First-principles data

## Si2CGe [P-4m2], Ge(Si)^{0} center, (001) biaxial strain ε = -1% (indexed on the ordered crystal's axes), 32 atoms per cell, elemental reference states
DFT (LDA) results
defect formation energy: 0.5 eV

## InGa3As4 [P3m1]
DFT-PBE results
atomic volume: 25 Å3/atom

## YInN2(110) surface [P4/mmm], thickness t = 9.5 Å
WC results
remark: doubtful
DOS near EF (about ±0.2 eV): 0.054 states/eV per atom

## CdNi2O4 [Fd-3m]
PET-OMat-S (machine-learned potential) results
atomic volume: 12 Å3/atom

## CuPt-ordered GaAlAs2 [R3m], (11-20) surface, 16.1 Å film
DFT-PBE results
conduction band minimum below the vacuum level: 4.2 eV

## Pt2GeSi(100) surface [Pmn21], thickness t = 7.3 Å
rSCAN results
vacuum work function: 4.9 eV

## perovskite LaRhO3(001) surface, thickness t = 10.9 Å
DFT-PBEsol results
VBM depth below vacuum: 4.3 eV

## rock-salt BaSe(110) surface [Fm-3m], thickness t = 14.1 Å
HSE06@PBE results
VBM depth below vacuum: 4.5 eV
experiment: BaSe (cubic, Fm-3m): ionisation energy = 4.7 eV (298 K, photoelectric threshold)

## La2YAl3O9 [P-3m1]
SevenNet-0 (machine-learned potential) results
heat of formation: -3.3 eV/atom

## BaLu2Zr(11-20) surface [P-6m2], thickness t = 3.5 Å
DFT-PBEsol results
avg. NN distance rNN: 3.230 Å
height difference between the highest and lowest nuclei in the film: 2.974 Å
closest atom–atom distance: 2.898 Å

## CdZn2Se3 [P63mc], (10-10) surface, 3.5 Å film
DFT-PBE results
remark: doubtful: it includes the strain energy of another functional's geometry
surface energy σ: 0.3 J/m2

## InYAl2N4(11-20) surface [P3m1], thickness t = 8.5 Å
DFT (r2SCAN) results
conduction band minimum below the vacuum level: 2.8 eV

## Ge5SiN8 [I-4], Cu(i)^{0} center, supercell of 28 atoms
WC results
calculated widest DOS gap near the Fermi level EF: 1.959 eV
calculated HOMO-LUMO energy gap ΔEHL: 0.000 eV

## InAlO3 [C2/m], V(In)^{0} center, 30-site supercell, all Δμ = 0 relative to the elemental phases
MACE-MPA-0 (machine-learned potential) results
defect formation energy: 8.4 eV

## CaSnSiO5 [C2/c], Ga substituting for Si, 1 in 4
DFT-PBEsol results
lattice parameter along the a axis: 6.672 Å
unit-cell edge length b: 8.959 Å
c-axis lattice parameter: 7.301 Å
average distance from the dopant site to its 4 nearest neighbors: 1.837 Å
relative change in volume per atom: 2.180 %

## In3PAsSb, (100)-oriented slab, t_film ≈ 9 Å, surface ∥ parent {100}_tet
DFT-PBEsol results
VBM depth below vacuum: 4.7 eV

## AuZn [R-3m]
WC results
DOS near EF (about ±0.4 eV): 0.296 states/eV per atom

## Tl9SbAs2S9 [P3m1]
DFT-PBE results
reciprocal of the direction-averaged inverse hole effective mass: 1.063 mₑ
alloy formation enthalpy from the R3m parent compounds Tl3AsS3 and Tl3SbS3: 1.130 meV per atom

## SnGeO4(010) surface [Cmmm], thickness t = 13.1 Å
HSE06@PBE results
VBM depth below vacuum: 8.8 eV

## NiAl, (110)-oriented slab, ~14 Å thick, outermost Al replaced by Ge
DFT-PBEsol results
DOS near EF (about ±0.2 eV): 0.433 states/eV per atom

## KNaSb2O6 [R3]
DFT-PBE results
GH: 28.49 GPa
isotropic Young's modulus in the Voigt–Reuss–Hill (VRH) scheme: 70.08 GPa
highest zone-center phonon frequency of the computed cell: 627.9 1/cm
alloy formation enthalpy from the R-3 parent compounds NaSbO3 and KSbO3: 14.6 meV per atom
VRH Poisson's ratio: 0.230
longitudinal sound velocity vl (polycrystalline): 4.311 km s⁻¹

## V6GaSi [Pm-3], Ge(Ga) center, on 1 of 4 sublattice sites
DFT-PBEsol results
remark: doubtful
DOS near EF (about ±0.4 eV): 1.250 states/eV per atom

## AlInSb2 [P-4m2]
PBE+D4 results
θD^el: 230.3 K

## D022-TiGa3(100) surface, thickness t = 7.6 Å
DFT (r2SCAN) results
remark: doubtful: it includes the strain energy of another functional's geometry
surface energy σ: 1.7 J/m2

## Ga4AlPAs4(010) surface [Cm], thickness t = 6.0 Å
DFT-PBEsol results
conduction band minimum below the vacuum level: 5.0 eV

## rock-salt ScN [Fm-3m], C substituting for N, 1 in 16
DFT-PBEsol results
substitution energy: 4.2 eV

## Rb4HCl3 [P4/mmm], (110) surface, 16.1 Å film
HSE06@PBE results
calculated bandgap energy: 3.8 eV

## MgCdI4 [C2/m], 2D sheet, 1 layer thick
PBE+D3(BJ) results
conduction band minimum below the vacuum level: 4.0 eV

## Sc2AlN3(001) surface [Immm], thickness t = 18.3 Å
WC results
conduction band minimum below the vacuum level: 2.7 eV

## InAl2(10-10) surface [P-3m1], thickness t = 8.0 Å
DFT-PBEsol results
surface energy σ: 0.7 J/m2

## PbGe(110) surface [F-43m], thickness t = 13.6 Å
PET-OMat-S (machine-learned potential) results
surface energy σ: 0.5 J/m2

## MgZn4O5(110) surface [I4/mmm], thickness t = 4.3 Å
B3LYP results
calculated Eg (direct): 3.543 eV
experiment: Zn0.8Mg0.2O (alloy, Fm-3m): smallest direct gap = 4.73 eV (film, abstract says band gap)